Task: estimate the DFT-PBE result for trigonal Ga2PAs in P3m1, trigonal (on the lattice of In2PAs) (remark: doubtful).
Answer: shear modulus (Hill average) 28.75 GPa, Young's modulus (Hill average) 56.16 GPa, elastic constant C11 57.63 GPa, elastic constant C12 0.51 GPa, elastic constant C13 -4.43 GPa and elastic constant C33 62.39 GPa

Q: What does PET-OMat-S (machine-learned potential) give for TiCo in Pm-3m (on the lattice of TiOs)?
A: The shear modulus (Hill average) is 56.55 GPa, the Young's modulus (Hill average) is 147.3 GPa, the elastic constant C11 is 216.3 GPa, the elastic constant C12 is 78.14 GPa, the elastic constant C44 is 49.46 GPa and the Poisson's ratio (Hill average) is 0.302.
As measured, unstrained TiCo (Pm-3m) has a shear modulus of 54 GPa, a Young's modulus of 143 GPa, a C11 of 203 GPa (rectangular parallelepiped resonance), a C12 of 129 GPa (rectangular parallelepiped resonance) and a C44 of 68 GPa (rectangular parallelepiped resonance).

Q: What does DFT-PBEsol give for wurtzite HgTe in P63mc (started as Cmc21)?
A: The shear modulus (Hill average) is 13.60 GPa, the Young's modulus (Hill average) is 36.79 GPa, the elastic constant C11 is 60.86 GPa, the elastic constant C12 is 35.63 GPa, the elastic constant C13 is 26.99 GPa and the elastic constant C33 is 72.59 GPa.
When HgTe (F-43m) is measured, the shear modulus is 14.7 GPa and the Young's modulus is 39.4 GPa (290 K, Hill average from single-crystal stiffnesses).

Q: What does rigid-ion Morse (force field) give for orthorhombic MgCoO2 in Pmc2_1, orthorhombic (remark: not the ground state)?
A: The shear modulus (Hill average) is 31.41 GPa and the Young's modulus (Hill average) is 86.51 GPa.